First-principles data

DFT (r2SCAN) gives a chemically disordered alloy of Zn0.5Mg0.5GeAs2 (space group I-42d) a volume of 24 Å³ per atom.

r²SCAN+U predicts that V2Al4O9 (space group P-3c1) has a volume of 9 Å³ per atom.

r²SCAN+rVV10 gives Ge2TeSe (space group Pm) a volume of 25 Å³ per atom.

DFT (r2SCAN) gives ScO (space group Pmmn) a volume of 14 Å³ per atom.

r²SCAN+rVV10 predicts that a chemically disordered alloy of La0.75Y0.25AgSb2 (space group P4/nmm) has a volume of 26 Å³ per atom.

DFT (r2SCAN) gives Ru3Cu2O8 (space group C2/m) a volume of 11 Å³ per atom.

DFT (r2SCAN) gives a chemically disordered alloy of Sr0.381Ba0.619TiO3 (space group Pm-3m) (remark: The cell didn't keep the structure that is given, since the atoms of one kind of site moved 0.11 Å together, so its values are those of a distorted form) a volume of 13 Å³ per atom.

r²SCAN+rVV10 predicts that Rb3Sb2I6Br3 (space group P-3m1) has a volume of 41 Å³ per atom.

r²SCAN+U predicts that a chemically disordered alloy of LuV0.5Cr0.5O3 (space group Pnma) has a volume of 11 Å³ per atom.

r²SCAN+rVV10 gives CsPbBiS3 (space group P21/m) a volume of 29 Å³ per atom.

DFT (r2SCAN) gives orthorhombic yttrium fluoride (space group Pnma) a volume of 12 Å³ per atom. In the lab, it shows a volume of 11.95 Å³/atom (diffraction).

r²SCAN+rVV10 gives a chemically disordered alloy of CdZnS (37.5% Cd) (space group P63mc) a volume of 21 Å³ per atom.

r²SCAN+rVV10 predicts that Pt3CuO8 (space group R-3m) has a volume of 12 Å³ per atom.

DFT (r2SCAN) gives fluorite-type Sn2Pt a volume of 23 Å³ per atom. In the lab, it shows a volume of 22.19 Å³/atom (diffraction).

DFT (r2SCAN) gives a chemically disordered alloy of CdGe0.875Si0.125P2 (space group I-42d) a volume of 22 Å³ per atom.

r²SCAN+rVV10 gives AlIn2As3 (space group I-4m2) a volume of 26 Å³ per atom.